Simulation summary

YMgPd [P-62m] by r²SCAN → B0 76 GPa
BaSb2O6 [P-31m] by TASK → theoretical band-gap energy 4.70 eV
CuCdAlS3 [Cm] by r²SCAN → E_f -0.89 eV per atom
NbMo6 [R-3m], (02-21) surface by r²SCAN → surface energy γ 3.25 J/m^2
ZnNi2O4 [I41/a] by r²SCAN → volumetric mass density 5.98 g/cm³, energy relative to competing phases -36 meV/atom, atomisation energy per atom 4.41 eV per atom
CuCrTeO6 [P21] by r²SCAN+U → volume per atom 10.5 Å³ per atom
SrY2Se4 [Pnma] by r²SCAN+rVV10 → volumetric mass density 5.01 g/cm³, energy relative to competing phases -34 meV/atom, atomisation energy per atom 5.34 eV per atom [measured: density = 5 g/cm³ (CaFe2O4 type, X-ray density)]
Si2Se [Cmcm] by r²SCAN+D4 → volume per atom 22.9 Å³ per atom
Er2TeO6 [P42/mnm] by HSE → volume per atom 13.2 Å³ per atom
chalcopyrite AgAlSe2 [I-42d] by HSE → theoretical smallest direct band-gap energy Eg,dir 2.31 eV [measured: band gap = 2.55 eV (chalcopyrite)]
SrCu2GeSe4 [Ama2] by DD-r²SCANH with spin-orbit coupling → theoretical band-gap energy 1.68 eV
BiSe2 [C2/m] by HSE06+D3 → theoretical band-gap energy 1.12 eV
Sc3AsTe3 [Pm-3m] by HSE06 with spin-orbit coupling → theoretical band-gap energy 0.00 eV
Ta2MoSeS5 [Cm] by optB86b-vdW → theoretical band-gap energy 0.00 eV
CdSiP2 [I-42d] by evGW0 → theoretical band-gap energy 2.19 eV [measured: band gap = 2.1 eV (single crystal)]
ordered AgAlTe0.5S1.5 [C2] by strained cells' levels (r²SCAN, without spin-orbit coupling) → electron deformation potential 3.6 eV
(121)-oriented Li4La3Sb4 surface [Immm] by r²SCAN+rVV10 → work function 3.11 eV
NaSc3Se4 [P63/mmc] by r²SCAN → modulus of rigidity 30 GPa, E-modulus 77 GPa
BeCN2 [I-4m2] by r²SCAN+rVV10 → E_f -0.57 eV per atom
HfZrN2 [R-3m] by r²SCAN → volume per atom 11.8 Å³ per atom
LaHg2 [P6/mmm] by Meep, on r²SCAN+D4 → extinction ratio of the wire-grid polariser at a wavelength of 248 nm 21.2 dB, wire-grid transmission for the passed polarisation at 248 nm 44 %
2H-AgCoO2 [P63/mmc] by r²SCAN → a-axis lattice thermal conductivity at 300 K (r2SCAN, phonon BTE) 93.09 W/(m K), phonon thermal conductivity along b at 300 K from r²SCAN Boltzmann transport calculations 93.09 W/(m K), phonon thermal conductivity along the c axis at 300 K from r2SCAN Boltzmann transport calculations 38.09 W/(m K), cutoff MFP giving half of the total lattice thermal conductivity at 300 K by the BTE with the r2SCAN meta-GGA 95.9 nm, r2SCAN-BTE orientationally averaged lattice thermal conductivity at 300 K in the isotopically pure limit 75.96 W/(m K), four-phonon scattering rate of heat-carrying phonons normalized to their total rate at 300 K (Boltzmann equation, r2SCAN functional) 8.9 %
Ti5GeSi2 [I4/mcm], (103) surface by r²SCAN → surface energy γ 2.14 J/m^2
AlZr3N2 [P63/mmc] by r²SCAN with the coupling to phonons → linear specific heat coefficient γel (r2SCAN, incl. any SOC correction) 7.82 mJ/(mol K²)
(011)-oriented Ho2Pt8B surface [Amm2] by r²SCAN → surface energy γ 1.60 J/m^2
ordered MgGe0.5Si0.5As2 [I-4] by Boltzmann equation in r²SCAN+rVV10 → fraction of the phonon thermal conductivity carried by interband tunneling at 300 K (r2SCAN BTE) 0.42 %, highest-to-lowest directional ratio of lattice thermal conductivity κl at 300 K obtained by solving the BTE with r2SCAN force constants 1.06, worst-direction phonon thermal conductivity kph at 300 K (Boltzmann transport, r2SCAN) 15.53 W/(m K), average phonon linewidth-to-frequency ratio at 300 K from the Boltzmann transport equation with r2SCAN 0.60 %, direction-averaged lattice thermal conductivity κL at 300 K from dispersion-corrected r2SCAN 15.9 W/(m K)
Sr3MgSi2O8 [C2/c] by r²SCAN → total magnetic moment per atom 0.00 Bohr magnetons per atom
La2AlGe2 [C2/c] by r²SCAN+rVV10 → total magnetic moment per atom 0.13 Bohr magnetons per atom
MgBeTe2 [Pna21] by r²SCAN → volumetric mass density 4.31 g/cm³, energy relative to competing phases 37 meV/atom, atomisation energy per atom 3.24 eV per atom
La5S4Br [R-3m] by r²SCAN → first peak position above the first inflection point 2.6 eV
chalcopyrite BeSnAs2 [I-42d] by r²SCAN → maximum electromechanical coupling coefficient k_t² 0.0 %, highest longitudinal piezoelectric charge constant 0.7 pC/N, highest longitudinal piezoelectric stress constant 0.09 C/m², maximum effective transverse piezoelectric coefficient e31,f 0.07 C/m², maximum piezoelectric voltage constant g33 6.3 mV m/N, max. harvester FoM e31,f²/ε 0.0 GPa
Li2SnS3 [Cc] by HSE → theoretical smallest direct band-gap energy Eg,dir 2.94 eV [measured: Li2SnS3 (C2/c): band gap = 2.38 eV]